Calculated properties

compound	symmetry	case	theory	remark	highest phonon wavenumber at q = 0 (without LO–TO splitting) [cm-1]	experimental value
hexagonal gadolinium sesquioxide	-	-1.5% uniaxial deformation along [1-100]	rigid-ion Morse (force field)	without LO-TO splitting	494	unstrained Gd2O3 (Ia-3): highest zone-centre phonon 569 cm⁻¹ (powder, Raman)
KRbVF6	F-43m	-	PET-OMat-S (machine-learned potential)	without LO-TO splitting	583	-
GeSiO4	Cmmm	-	DFT-PBEsol	without LO-TO splitting	875	-
HfSn2TiO8	C2/m	-	DFT-PBEsol	without LO-TO splitting	762	-
Mg3ZnO4	Cmmm	-2% (001) biaxial strain	DFT-PBEsol	without LO-TO splitting	579	-
LiMgBi	P4/nmm	-	DFT-r2SCAN	without LO-TO splitting	332	-
Sn2Hg3Se4Te	I4mm	-	PET-MAD-S 1.6 (machine-learned potential)	without LO-TO splitting	155	-
Na4AgInH8	Cmmm	-	PET-OMAD-S (machine-learned potential)	without LO-TO splitting	1716	-